First-principles data

Ti2Ni2CuAl5 (space group P4/mbm) was studied in GGA-PBEsol, where its bulk modulus equals 135 GPa. germanium(II) iodide (space group P63mc, No. 186) was studied in B3PW91, where its calculated widest gap near the Fermi level equals 2.979 eV and its calculated gap between filled and empty levels equals 2.979 eV. As measured, GeI2 (P-3m1) has a band gap of 2.59 eV (optical measurement). A neutral iron vacancy defect in cadmium iron oxide (space group I41/amd, No. 141) (28-atom supercell, referenced to the pure elements) was studied in TPSS (remark: doubtful: it includes the strain energy of another functional's geometry), where its defect formation energy equals 1.82 eV. Within GGA-PBEsol, the (110) surface of Ta2MoMn (space group P4/mmm) (6.6 Å film) is found to have a net moment of 0.20 μB/atom.